{"compound": "InSc2BN4", "space_group": "Cm", "method": "SevenNet-0 (machine-learned potential)", "V/N [Å3/atom]": 14.5}
{"compound": "Sn2Pb7Si", "space_group": "R3m", "method": "MACE-MPA-0 (machine-learned potential)", "B0 [GPa]": 30}
{"compound": "anatase TiO2", "space_group": "I4_1/amd", "system": "+2.4% uniaxial strain along [001]", "method": "Buckingham (force field)", "V/N [Å3/atom]": 11.5, "experimental value": "unstrained TiO2 (I41/amd): volume = 11.35 Å³/atom (298 K, diffraction)"}
{"compound": "In2Ga3Al3N8", "space_group": "Pm", "system": "-3% biaxial strain in the (001) plane", "method": "r2SCAN meta-GGA", "a [Å]": 5.437, "b-axis length [Å]": 3.140, "c-axis lattice parameter [Å]": 10.77, "mass per unit volume [g/cc]": 5.705, "average nearest-neighbor distance [Å]": 1.913, "d_min(Al–first shell) [Å]": 1.858}
{"compound": "Zr3TaC4", "space_group": "Pm-3m", "method": "LAK", "density of states within about 0.2 eV of the Fermi energy [states/eV per atom]": 0.166}
{"compound": "cuprite Cu2O", "system": "-2% uniaxial strain along [110]", "method": "DFT (PBEsol)", "mass per unit volume [g/cc]": 6.203, "average nearest-neighbor distance [Å]": 1.840, "d_min(O–first shell) [Å]": 1.839, "longest center-to-vertex distance in the O coordination polyhedron [Å]": 1.841, "average transverse strain [%]": 0.962, "experimental value": "unstrained Cu2O (cubic, Pn-3m): density = 6 g/cm³ (298 K)"}
{"compound": "Al4As3PO16", "space_group": "I-4", "method": "DFT-LDA", "average electron effective mass [m₀]": 0.64}
{"compound": "Co3Au5", "space_group": "P4mm", "method": "DFT (PBE)", "density of states within about 0.2 eV of the Fermi energy [states/eV per atom]": 0.851, "DOS spin polarization near EF [%]": -61.36, "maximum spin magnetic moment on a single atom [Bohr magnetons]": 1.860}
{"compound": "MgSnN2", "space_group": "R3m", "system": "+2% uniaxial strain along [0001]", "method": "DFT (PBE)", "calculated E_gap [eV]": 0.00, "experimental value": "unstrained MgSnN2 (alloy, Fm-3m): band gap = 2.3 eV"}
{"compound": "Sr2HfSnO6", "space_group": "I4/m", "system": "+2% uniaxial strain along [110], other dimensions held", "method": "r2SCAN meta-GGA", "strain energy [meV/atom]": 4.684, "σ_uniaxial (tensile > 0) [GPa]": 5.440}
{"compound": "Sr2NdMn3O9", "space_group": "C2/c", "method": "PBE+U", "V/N [Å3/atom]": 11.7}
{"compound": "Cr2CN", "space_group": "P4/mmm", "system": "at 8 GPa", "method": "r2SCAN meta-GGA", "magnetic moment [μB/atom]": 1.07}
{"compound": "m-ZrO2", "system": "+1.6% biaxial strain in the (100) plane, other dimensions held", "method": "rigid-ion Morse (force field)", "strain energy [meV/atom]": 10.62, "average of the two in-plane principal stresses (tension taken as positive) [GPa]": 8.734}
{"compound": "GeTiO4", "space_group": "P312", "system": "+1% biaxial strain in the (0001) plane", "method": "AM05", "average electron effective mass [m₀]": 1.70}
{"compound": "TaVO5", "space_group": "Cmcm", "system": "on the lattice of TaNbO5", "method": "HSE06 hybrid DFT", "calculated E_gap [eV]": 1.20}
{"compound": "TiV2NbO8", "space_group": "Pm", "system": "+3% uniaxial strain along [001], other dimensions held", "method": "DFT (PBEsol)", "remark": "doubtful: a control may not isolate what it is meant to, or may not be quite as described", "density of states within about 0.4 eV of the Fermi energy [states/eV per atom]": 0.329, "DOS spin polarization near EF [%]": 49.48, "maximum spin magnetic moment on a single atom [Bohr magnetons]": 0.939, "strain energy [meV/atom]": 2.163, "σ_uniaxial (tensile > 0) [GPa]": 1.626}